First-principles data

[HSE06] tetragonal VSc₂PO₈ (I4̄m2), at 3 GPa: theoretical Eg (direct) = 4.556 eV, direction-averaged hole mass mh (harmonic mean) = 5.303 m_0 [experiment: ScV0.5P0.5O4 (alloy, I41/amd) at ambient pressure: band gap = 3.46 eV (295 K, diffuse reflectance)]
[LDA] monoclinic Bi₂ScSeS₃Cl (Cm), -0.75% biaxial strain in the (001) plane (remark: doubtful: a label or description may not fit the structure that was computed): theoretical Eg (direct) = 1.838 eV
[HSE03] stannite-type CZTS, +0.75% uniaxial strain along [110]: theoretical Eg (direct) = 1.076 eV
[TASK] rhombohedral GeBi₂Te₄ (R3̄m), -3.6% uniaxial strain along [11-20]: theoretical Eg (direct) = 0.920 eV [experiment: unstrained GeBi2Te4 (R-3m): band gap = 0.18 eV]
[HSE06] hexagonal CrP₂ (chromium diphosphide) (P6̄m2): theoretical Eg (direct) = 0.550 eV, direction-averaged hole mass mh (harmonic mean) = 0.467 m_0
[PBEsol] tetragonal K₂TeBrCl₅ (I4mm), +2.4% uniaxial strain along [100]: theoretical Eg (direct) = 2.515 eV
[SG4] cubic Ta₃Ba₄NaO₁₂ (Im3̄m), +4.5% shear strain between [110] and [001]: theoretical Eg (direct) = 2.942 eV
[LDA+U] trigonal TiCaN₂O₈ (P3̄): theoretical Eg (direct) = 2.605 eV